Compound; Space group; System; Functional; Remark; Result; expt.
monoclinic WTi3Si8; C2, No. 5; -; DFT (PBEsol); -; "length of lattice vector a 3.497 angstrom; b lattice parameter 13.39 angstrom; c-axis lattice parameter 7.111 angstrom"; -
vacancy-ordered double perovskite SnCs2I6; -; (111)-oriented surface, d_slab = 13.3 Å; PBE+D3; -; ionization potential (IP) 5.62 eV; SnCs2I6 (Fm-3m): ionisation energy = 5.94 eV (powder, 300 K, UPS)
hexagonal ordered W0.25Mo0.75Te2; P-6m2, No. 187; Mo_Te⁰ center (site 4 of 4), relative to the pure elements, supercell of 36 atoms; DFT (r2SCAN); doubtful: it includes the strain energy of another functional's geometry; energy of formation 4.23 eV; -
hexagonal WNbSe4; P-6m2, No. 187; P_Se center (next to 3 W), 1 in every 16 substituted; r2SCAN+D3(BJ); -; "length of lattice vector a 3.383 angstrom; c-axis lattice parameter 12.79 angstrom; mean distance between the dopant and its 3 nearest neighbours 2.405 angstrom; relative change in mean atomic volume -0.565 %"; -
zinc-blende GaSb; F-43m, No. 216; Zn_Ga center, 1 in every 16 substituted; PET-OMat-S (machine-learned potential); -; substitutional energy 0.21 eV; -
orthorhombic PdTiSi2; Pmn2_1, No. 31; (100)-oriented surface, d_slab = 3.9 Å; PW91; -; computed bandgap 0.00 eV; -
In; Im-3m; (111) surface, 9.7 Å film; DFT (r2SCAN); -; specific surface energy 0.30 J m-2; In (phase not stated): mean surface energy = 0.674 J/m² (high temperature, printed temperature unit doubtful)
tetragonal SnNiAg2; P4/nmm, No. 129; (100)-oriented surface, d_slab = 8.3 Å; LDA (VWN); -; average DOS within approximately ±0.2 eV of the Fermi level 0.437 states/eV per atom; -